Task: estimate the r2SCAN result for a gold-for-zinc substitution (Au(Zn)) in MgAgZn2Se4 (#121) (substituted fraction x = 1/8).
Answer: lattice parameter along the a axis 5.746 Å, c-axis lattice parameter 11.93 Å, average bond length at the dopant site (4 nearest neighbors) 2.531 Å and per-atom volume change ΔV/V0 0.905 %

Q: What does r2SCAN give for a hafnium-for-scandium substitution (Hf(Sc)) (next to 10 Cu and 8 Ni) in Sc2Ni5Cu5 (#47) (substituted fraction x = 1/4)?
A: The lattice parameter along the a axis is 3.950 Å, the unit-cell parameter b is 4.793 Å, the c-axis lattice parameter is 8.250 Å, the average bond length at the dopant site (18 nearest neighbors) is 3.001 Å and the per-atom volume change ΔV/V0 is 0.115 %.

Q: What does PBEsol give for DyCuSi (#194)?
A: The lattice parameter along the a axis is 4.085 Å, the c-axis lattice parameter is 7.520 Å, the density ρ is 7.766 g/cm^3, the average nearest-neighbor distance ⟨dNN⟩ is 2.578 Å and the shortest nearest-neighbor distance is 2.359 Å.
Experiment gives it a = 4.146, c = 7.416 Å (diffraction).

Task: estimate the r2SCAN result for Hf3Pd2Al7 (#12).
Answer: lattice parameter along the a axis 9.090 Å, unit-cell parameter b 5.248 Å and c-axis lattice parameter 8.836 Å